| crystal | space group | case | functional | remark | result | experiment |
|---|---|---|---|---|---|---|
| VClBr₃ | Pmn2₁ | 1 GPa | HSE06+D3(BJ) | - | maximum local spin moment 1.052 Bohr magnetons | - |
| rhombohedral BiFeO₃ | - | strained +3.6% in shear between [0001] and [112̄0] | r²SCAN | - | maximum local spin moment 3.874 Bohr magnetons; strain energy Es 1.663 meV atom⁻¹; stress in shear 1.193 GPa | unstrained BiFeO3 (rhombohedrally distorted perovskite, R3c): ordered moment = 4.11 μB (single crystal, for Fe) |
| BaFe₄O₇ | P6₃/m | - | HSE06 | not the ground state | maximum local spin moment 4.212 Bohr magnetons | - |
| ZnCdMnNbO₆ | P1 | AFM, alternating (010) planes | HSE06 | - | maximum local spin moment 3.747 Bohr magnetons | - |
| BaEr₂NiO₅ | Immm | - | r²SCAN | - | maximum local spin moment 2.956 Bohr magnetons | ordered moment = 7.9 μB (for Er, 4 K, neutron powder diffraction) |
| ordered La₃MnIn₀.₅Ga₀.₅S₇ | P3 | AFM, alternating (0001) planes | rMS-RPBEl | - | maximum local spin moment 4.299 Bohr magnetons | - |
| C32H22CuN8O4S4 | P1 | at 2 GPa | AK13 | - | maximum local spin moment 0.370 Bohr magnetons | - |
| La₂NiZrO₆ | R3̄ | - | PBEsol | not the ground state | maximum local spin moment 1.556 Bohr magnetons | - |
| RbMgCrCl₆ | P312 | AFM, alternating (101̄1) planes | PBEsol | - | maximum local spin moment 2.822 Bohr magnetons; energy relative to the FM-initialized state -0.17 meV per Cr atom | - |
| Ni₂SiO₄ | Fd3̄m | - | revM06 | - | maximum local spin moment 1.754 Bohr magnetons | Ni2SiO4 (Pnma): ordered moment = 2.08 μB (for Ni, the larger of two sites' moments, at 2 K, by neutron diffraction, on a powder) |
| CrAlF₆ | Fm3̄m | - | r²SCAN+rVV10 | - | maximum local spin moment 2.535 Bohr magnetons | - |
| CaMnO₃ | Cmcm | - | HSE06 | - | maximum local spin moment 2.768 Bohr magnetons | CaMnO3 (perovskite, Pnma): ordered moment = 2.7 μB (for Mn, 97% of Mn as Mn4+) |